First-principles data

We ran r2SCAN meta-GGA on rhombohedral MgNi4S6 [R-3] (-1.5% strain along the [0001] axis, no transverse cell relaxation) and found that its density of states N(E) averaged over approximately E_F ± 0.4 eV is 0.571 states/eV per atom, its strain energy E_s is 2.114 meV/atom and its stress along the uniaxial loading direction (positive for tension) is -2.813 GPa.
When Ni4SiGe3 [Pm] (-2.4% biaxial strain in the (100) plane) is calculated with r2SCAN meta-GGA, the volume per atom is 13 Å³ per atom.
We ran GGA-PBE on trigonal LaYO3 [P3m1] and found that its E_f is -3.4 eV/atom.
When triclinic H2SeO3 [P1] is calculated with PBE0@PBE, the theoretical direct band gap is 6.995 eV.
We ran GGA-PBE on Ni4PdCuSn2 [R-3m] and found that its E_f is -0.2 eV/atom.
We ran GGA-PBEsol on tetragonal MgCdTe2 [P-4m2] (uniaxial [001] strain of -2.4%) and found that its volume per atom is 34 Å³ per atom.
We ran PBE+D2 on MoSeTe [P63mc] (-0.5% biaxial strain in the (0001) plane) and found that its volume per atom is 23 Å³ per atom.
We ran GGA-PBEsol on rhombohedral BaZnF2Cl2 [R-3m] and found that its frequency of the lowest Γ-point optical mode (negative values denote imaginary frequencies) is -167.7 cm^-1.
When a free-standing 2D crystal of W3S4Se2 (biaxial strain ε_∥ = +1.2%) is calculated with DFT-LDA (remark: doubtful), the VBM depth below vacuum is 5.5 eV.
We ran GGA-PBEsol on NaWO2 [R-3m] and found that its density of states N(E) averaged over approximately E_F ± 0.2 eV is 0.220 states/eV per atom and its mean Fermi velocity ⟨v_F⟩ is 7.224 10⁵ m/s.
When rhombohedral PbSnPBi [R3m] is calculated with PW91, the density of states N(E) averaged over approximately E_F ± 0.2 eV is 0.413 states/eV per atom.
When NiO [R-3m] (+2.4% uniaxial strain along [0001]) is calculated with DFT-LDA, the theoretical band-gap energy is 0.4 eV. Measurements on unstrained NiO (R-3m) find a band gap of 4.0 eV (powder, O K-edge x-ray emission and absorption).
We ran PBE+D3(BJ) on hexagonal ZnGeN2 [P-6m2] and found that its volume per atom is 13 Å³ per atom. As measured, ZnGeN2 (Pna21) has a volume of 11.40 Å³/atom (diffraction).
When rhombohedral SnBeSe2 [R-3m] is calculated with GGA-PBE, the density of states N(E) averaged over approximately E_F ± 0.2 eV is 0.118 states/eV per atom.
When trigonal SnWS2Se2 [P3m1] is calculated with rVV10, the crystal density is 6.415 g/cm³, the average nearest-neighbor distance is 2.582 angstrom, the a is 3.613 angstrom, the c lattice constant is 12.01 angstrom and the average distance from the W site to its 6 nearest neighbors is 2.560 angstrom.
We ran optB88-vdW on rhombohedral WNbC [R3m] and found that its volume per atom is 13 Å³ per atom.
When monoclinic Ni4GeSi3 [Pm] ([001]–[100] shear strain: +3.38%) is calculated with DFT-LDA, the density of states N(E) averaged over approximately E_F ± 0.2 eV is 0.299 states/eV per atom.
When NaCl-type TbAs is calculated with r2SCAN meta-GGA (remark: doubtful: the cell isn't fully relaxed), the density of states N(E) averaged over approximately E_F ± 0.2 eV is 0.060 states/eV per atom, the spin polarization near E_F is 62.54 % and the largest atomic spin magnetic moment is 5.829 Bohr magnetons. In experiments on TbAs (Fm-3m), the ordered moment is 7.7 μB (powder, for Tb, neutron diffraction).
We ran MACE-MPA-0+D3(BJ) (machine-learned potential) on monoclinic LaY2AlO6 [Cm] and found that its E_f is -3.5 eV/atom.
When tetragonal CsInSn2O6 [P4/mmm] is calculated with GGA-PBE (remark: doubtful), the density of states N(E) averaged over approximately E_F ± 0.2 eV is 0.056 states/eV per atom.
When orthorhombic GaAlNP [Pmm2] (+1% (001) biaxial strain) is calculated with r²SCAN+D3(BJ), the strain energy E_s is 1.738 meV/atom and the mean biaxial stress (tension positive) is 1.912 GPa.
When trigonal NbSi7C8 [P3m1] is calculated with SevenNet-l3i5 (machine-learned potential), the compression modulus is 202 GPa.
We ran GGA-PBEsol on InAuO [Cmme] (at 6 GPa) and found that its density of states N(E) averaged over approximately E_F ± 0.2 eV is 0.122 states/eV per atom.
We ran r²SCAN+SOC on NiAs-type SnCu and found that its density of states N(E) averaged over approximately E_F ± 0.2 eV is 0.319 states/eV per atom and its mean Fermi velocity ⟨v_F⟩ is 11.70 10⁵ m/s.